{"compound": "Ta2Sn3Te10", "space_group": "P-3m1", "system": "+3% biaxial strain in the (0001) plane", "method": "HSE06+D3(BJ)", "calculated E_gap [eV]": 0.00}
{"compound": "ordered ZnS0.4Se0.2Te0.4", "space_group": "Cm, No. 8", "method": "r2SCAN meta-GGA", "E_f [eV/atom]": -0.75}
{"compound": "BaIn4P2", "space_group": "C2/m, No. 12", "method": "r2SCAN meta-GGA", "avg. NN distance at the P site (5 neighbors) [Å]": 2.790}
{"compound": "AgAu2InSn2", "space_group": "P-4m2, No. 115", "method": "DFT-LDA", "density of states within about 0.2 eV of the Fermi energy [states/eV per atom]": 0.333}
{"compound": "AlWTiHf2N5", "space_group": "Imm2", "system": "-2% uniaxial strain along [010]", "method": "HLE17", "calculated E_gap [eV]": 0.00}
{"compound": "C4H7I2NS2", "space_group": "Cc, No. 9", "system": "5 GPa", "method": "r2SCAN+D3(BJ)", "lattice constant a [Å]": 14.99, "cell length b [Å]": 5.618, "lattice parameter c [Å]": 11.55, "density [g/cm3]": 3.349, "avg. NN distance rNN [Å]": 1.386, "minimum first-shell distance around I [Å]": 2.596, "experiment": "C4H7I2NS2 (Cc): a = 16.121, b = 5.95, c = 13.105 Å (293 K, X-ray diffraction, on the paper's own axes)"}
{"compound": "Ca2Sc3S6", "space_group": "C2/m, No. 12", "method": "GGA-PBEsol", "Debye temperature from elastic wave velocities [K]": 467.1}
{"compound": "BaNa2GeSSe3", "space_group": "Cm, No. 8", "system": "+2% (001) biaxial strain, out-of-plane dimension fixed", "method": "r2SCAN meta-GGA", "hole effective mass mh* harmonically averaged over directions [mₑ]": 1.098, "ΔE vs. the undeformed cell [meV atom⁻¹]": 3.935, "mean in-plane stress (negative in compression) [GPa]": 1.208}
{"compound": "Ga2Al5As7", "space_group": "R3m, No. 160", "method": "GGA-PBEsol", "E_f [eV/atom]": -0.40}
{"compound": "ilmenite NiTiO3", "space_group": "R-3", "system": "+2% uniaxial strain along [0001]", "method": "r2SCAN meta-GGA", "net magnetization [μB per atom]": 0.40, "experiment": "unstrained NiTiO3 (R-3): saturation moment per atom 0.446 μB (in a saturating field, 1.5 K, pulsed-field magnetisation)"}
{"compound": "PdTe", "space_group": "Fm-3m, No. 225", "method": "PET-OMAD-S (machine-learned potential)", "modulus of rigidity (Hill average) [GPa]": 28.01, "aggregate Young's modulus Y (VRH) [GPa]": 77.43, "energy relative to the P63/mmc phase [meV atom⁻¹]": 97.02, "Hill-averaged Poisson ratio": 0.382}
{"compound": "TeAs2", "space_group": "P-3m1", "method": "r2SCAN meta-GGA", "remark": "doubtful: it includes the strain energy of another functional's geometry", "E_f [eV/atom]": 0.06}
{"compound": "NbFeAs", "space_group": "P-62m, No. 189", "method": "r2SCAN meta-GGA", "remark": "not the ground state; doubtful: it relaxed to a cell whose proportions differ from the given one's by over 8%", "transverse acoustic velocity vT in polycrystalline form [km s⁻¹]": 3.039, "Debye temperature from elastic wave velocities [K]": 414.8}
{"compound": "L12 Pd3Sn", "space_group": "Pm-3m, No. 221", "method": "GGA-PBEsol", "modulus of rigidity (Hill average) [GPa]": 67.12, "aggregate Young's modulus Y (VRH) [GPa]": 179.0, "c11 [GPa]": 245.5, "c12 [GPa]": 145.6, "c44 [GPa]": 81.78, "Hill-averaged Poisson ratio": 0.333}
{"compound": "Pb3O4", "space_group": "Pbam, No. 55", "system": "biaxially strained by +1% in the (001) plane", "method": "r2SCAN+rVV10", "electron effective mass [mₑ]": 0.53}
{"compound": "Cd6S5Te", "space_group": "R3, No. 146", "system": "+0.5% [1-100] uniaxial strain", "method": "r2SCANh", "calculated E_gap [eV]": 1.92}
{"compound": "CaMgNiGa2", "space_group": "P4/mmm, No. 123", "method": "OFR2", "density of states within about 0.2 eV of the Fermi energy [states/eV per atom]": 0.478}
{"compound": "Sb4GaN4As", "space_group": "I-4m2", "method": "PET-MAD-S 1.6 (machine-learned potential)", "atomic volume [Å3/atom]": 18.5}
{"compound": "PbMgSe2", "space_group": "P4/mmm, No. 123", "system": "P-1 ordering, 67% unlike pairs", "method": "r2SCAN meta-GGA", "E_f [eV/atom]": -0.93}
{"compound": "MoPt3", "space_group": "Pm-3m, No. 221", "method": "PBEsol+DMFT", "calculated E_gap [eV]": 0.00}
{"compound": "Fe5Pt4Ni", "space_group": "Pmmm, No. 47", "method": "GGA-PBEsol", "lattice constant a [Å]": 2.660, "cell length b [Å]": 3.674, "lattice parameter c [Å]": 13.22, "density [g/cm3]": 14.37, "avg. NN distance rNN [Å]": 2.564}
{"compound": "Nb5WC3N3", "space_group": "P3m1", "system": "-2.25% biaxial strain in the (10-10) plane", "method": "r2SCAN meta-GGA", "density of states within about 0.4 eV of the Fermi energy [states/eV per atom]": 0.349, "ΔE vs. the undeformed cell [meV atom⁻¹]": 25.78, "mean in-plane stress (negative in compression) [GPa]": -17.08}
{"compound": "NiO", "space_group": "Fm-3m, No. 225", "system": "ferromagnetic (001) planes stacked antiferromagnetically", "method": "GGA-PBEsol", "net magnetization [μB per atom]": 0.00}
{"compound": "HgCdSeTe", "space_group": "Fmm2", "method": "SOGGA", "atomic volume [Å3/atom]": 31.0}